Formula  Symmetry  Method  Remark  Theoretical band gap [eV]  experiment
triclinic Ta₂LaSrO₃N₃  P1, no. 1  hybrid DFT (HSE06)  -  2.06  -
hexagonal Nb₄SrO₁₁  P6₃22, no. 182  GW (G0W0 from r2SCAN)  -  4.30  -
WP2  Cmc21  hybrid DFT (HSE06)  -  0.00  band gap 0 eV (a metal, no gap)
monoclinic GdCd₄O₁₀B₃  Cm, no. 8  hybrid DFT (HSE06)  -  3.71  -
monoclinic Pt₂Ni₃Si₂  C2/m, no. 12  DFT (r2SCAN)  -  0.00  -
cubic Cr₄BeZnS₈  F4̄3m, no. 216  hybrid DFT (HSE06)  -  2.39  -
tetragonal FeTi₄  I4/m, no. 87  DFT (r2SCAN)  -  0.00  -
C15H16O2S2  P-1  r2SCAN+rVV10  -  3.42  -
orthorhombic MgLuRbS₃  Cmcm, no. 63  hybrid DFT (HSE06)  -  3.96  -
orthorhombic CuCsS₄  P2₁2₁2₁, no. 19  r2SCAN+rVV10  -  1.97  -
triclinic Fe₃K₆Br₁₄  P1, no. 1  hybrid DFT (HSE06)  -  1.42  -
orthorhombic TaAg₃S₄  Pmn2₁, no. 31  hybrid DFT (HSE06)  -  2.42  -
monoclinic ErCeRb₂Se₄  P2/m, no. 10  hybrid DFT (HSE06)  4f levels left out  2.84  -
trigonal NiNaRb₂Cl₆  P3̄m1, no. 164  r2SCAN+U+rVV10  -  0.00  -
orthorhombic barium peroxide  Cmce, no. 64  hybrid DFT (HSE06)  -  4.39  -
monoclinic Co₂RbF₆  C2/m, no. 12  hybrid DFT (HSE06)  -  0.56  -
hexagonal TmFrO₂  P6₃/mmc, no. 194  hybrid DFT (HSE06)  4f levels left out  3.89  -
tetragonal Zn₄Cu₈Ca  I4/mmm, no. 139  DFT (r2SCAN)  -  0.00  -
orthorhombic CuSbTe  Pnma, no. 62  hybrid DFT (HSE06)  -  0.33  -
AmMoN3  C2/c  hybrid DFT (HSE06)  -  1.36  -
monoclinic Ho₄N₂S₃  C2/m, no. 12  DFT (r2SCAN)  4f levels left out  1.71  -
monoclinic HgPbCa₂Cl₈  P2/m, no. 10  hybrid DFT (HSE06)  -  3.73  -
NaAg3Cl6  Cmmm  hybrid DFT (HSE06)  -  0.00  -
orthorhombic LiCs₂PO₄  Cmc2₁, no. 36  hybrid DFT (HSE06)  -  6.30  -